{"formula": "Rb2PbBr6", "sg": "I4/m, no. 87", "xc": "DFT (r2SCAN)", "cell volume per atom [Å^3/atom]": 35.7}
{"formula": "K2ZnBr4", "sg": "P21/m", "xc": "r2SCAN+rVV10", "cell volume per atom [Å^3/atom]": 32.0, "observed": "volume = 33.26 Å³/atom (291 K, diffraction)"}
{"formula": "PtAl5", "sg": "I4/mcm, no. 140", "xc": "DFT (r2SCAN)", "cell volume per atom [Å^3/atom]": 16.8}
{"formula": "LiReIr4Zn2", "sg": "P-6m2, no. 187", "case": "spin-unpolarized", "xc": "DFT (r2SCAN)", "cell volume per atom [Å^3/atom]": 13.9}